{"formula": "Sc3TaC2N2", "sg": "R-3m", "case": "gap: HSE06, wavelength: 248, period: 100, width: 30, height: 150", "xc": "an index that was given by hand", "remark": "with an index that was given by hand", "pass-axis transmittance of the wire grid at 248 nm [%]": 41, "film n at 248 nm": 2.79, "optical constant k of the film at 248 nm": 1.60}
{"formula": "rutile NbO2", "xc": "r2SCAN", "atomic volume [A^3/atom]": 11.8, "observed": "NbO2 (I41/a): volume = 11.59 Å³/atom (diffraction)"}
{"formula": "Ti7Pd9Sb9", "sg": "C2", "xc": "r2SCAN", "majority-minus-minority spin polarisation of the current [%]": 0.00, "lowest Drude plasma frequency in any crystal direction [eV]": 0.68, "maximum directional plasma frequency ωp,max [eV]": 1.19, "ρλ product [10⁻¹⁶ Ω m²]": 77.6, "resistivity times electron mean free path along the axis where the product is smallest [10⁻¹⁶ Ω m²]": 48.7, "resistivity × electron MFP, worst axis [10⁻¹⁶ Ω m²]": 132.3}
{"formula": "BeV2O6", "sg": "C2", "xc": "r²SCAN+U", "mass density [g/cm3]": 2.74, "energy above the lowest-energy combination of other phases [meV per atom]": 0}
{"formula": "(001)-oriented Sc4Te4Se surface", "sg": "C2/m", "xc": "r²SCAN+rVV10", "surface energy [J/m^2]": 0.45}
{"formula": "GeSe2", "sg": "I-42d", "xc": "HSE06", "computed band gap [eV]": 2.65, "observed": "GeSe2 (P21/c): band gap = 2.74 eV (at an unstated temperature)"}
{"formula": "LuHf3Be4Ge3Si", "sg": "P-6m2", "xc": "r2SCAN", "formation enthalpy [eV atom⁻¹]": -0.63}
{"formula": "Zr2S3Cl", "sg": "R-3m", "xc": "r²SCAN, from the Fermi surface", "average plasma frequency [eV]": 2.51}